Computed values

| Compound | Symmetry | System | Functional | Remark | Result | measured |
|---|---|---|---|---|---|---|
| tetragonal cesium palladium iodide (Cs2PdI4) | No. 123 | gap: HSE06 | the Bethe-Salpeter equation (on r²SCAN's bands, from HSE06's gap) | - | photon energy of the first bright exciton (counted from HSE06's gap) 1.73 eV | - |
| orthorhombic TlOF | No. 70 | - | PBE | - | net moment 0.00 μB per atom | - |
| tetragonal CsMn2P2O8 | No. 82 | - | r²SCAN | the magnetic order is undecided | net moment 0.69 μB per atom | - |
| monoclinic ordered Na0.5Li0.5O2 | No. 5 | - | r²SCAN | the magnetic order is undecided | largest atomic moment 0.33 μB; magnetisation 0.34 T; lead of parallel spins over the best other order 0.0 meV per magnetic atom | - |
| monoclinic CuB6S2 | No. 12 | - | PBE | - | calculated least direct gap 1.12 eV | - |
| Ag2CdO2 | P41212 | - | r²SCAN | - | volume 16.2 Å³ per atom | - |
| orthorhombic Cr2Pr2Si4C | No. 65 | treated as non-magnetic | PBE | - | shear modulus 82 GPa; Young's modulus 202 GPa | - |
| rock-salt BaO | - | gap: G0W0, wavelength: 589, thickness: 500 | G0W0@r²SCAN | - | calculated band gap by G0W0 to which the spectrum is moved 3.84 eV | band gap = 4.2 eV (single crystal) |
| monoclinic yttrium bismuth selenide (Y3Bi5Se12) | No. 6 | - | r²SCAN+rVV10 | - | density 6.47 g/cm³; energy above competing phases 24 meV/atom; cohesive energy 3.98 eV/atom | - |
| orthorhombic ScTbSeS2 | No. 63 | - | r²SCAN | - | density 5.26 g/cm³; energy above competing phases 40 meV/atom | - |
| cubic intermetallic KLi2Rh | No. 225 | - | r²SCANh | - | net moment 0.00 μB per atom | - |
| hexagonal plutonium chromium hydride (PuCrH9) | No. 187 | - | r²SCAN | - | density 6.66 g/cm³; energy above competing phases 91 meV/atom; cohesive energy 2.65 eV/atom | - |
| orthorhombic cadmium nickel vanadium oxide (CdNiVO4) | No. 74 | transition: Curie | r²SCAN fit to orders, Monte Carlo | - | Curie temperature by the fit to orders 60 K | - |
| NaFe(AsO4)F | C2/c | - | a test of r²SCAN+U's magnetic order (no splitting calculated) | - | mean altermagnetic splitting in HSE06 0.000 eV | - |
| orthorhombic molybdenum manganese boride (Mo2MnB4) | No. 71 | - | r²SCAN | - | largest atomic moment 3.22 μB; magnetisation 0.00 T; size of the spin polarisation at Fermi level 0.0 %; lead of parallel spins over the best other order -99 meV per magnetic atom | - |
| WSCl4 | I4 | - | PBE | - | volume 39.2 Å³ per atom | WSCl4 (P-1): volume = 26.27 Å³/atom (diffraction) |
| rhombohedral bismuth cobalt manganese oxide (Bi2CoMnO6) | No. 146 | - | r²SCAN | - | density 8.74 g/cm³; cohesive energy 4.44 eV/atom | - |
| LuOs2 | P63/mmc | - | r²SCAN | - | bulk modulus 239 GPa | - |
| triclinic manganese vanadium oxide (MnVO4) | No. 2 | - | PBE | - | net moment 0.00 μB per atom | - |
| orthorhombic WNBr3 | No. 36 | - | r²SCAN+rVV10 | - | bulk modulus 13 GPa | - |
| monoclinic nickel manganese chloride (NiMn2Cl6) | No. 10 | - | r²SCAN+U+rVV10 | - | density 3.33 g/cm³; energy above competing phases 30 meV/atom | - |
| Ca2Cu2ZnGe3 | P21/m | - | r²SCAN | - | density 5.40 g/cm³; energy above competing phases 18 meV/atom; cohesive energy 3.61 eV/atom; states at Fermi level 0.35 per eV per atom | - |
| rhombohedral vanadium chromium aluminum carbide (VCr4Al2C3) | No. 166 | - | r²SCAN | - | largest atomic moment 1.57 μB; magnetisation 0.55 T; size of the spin polarisation at Fermi level 39 %; lead of parallel spins over the best other order 0.0 meV per magnetic atom | - |
| orthorhombic VI2Br | No. 63 | - | r²SCAN+rVV10 | - | energy of formation -0.83 eV per atom | - |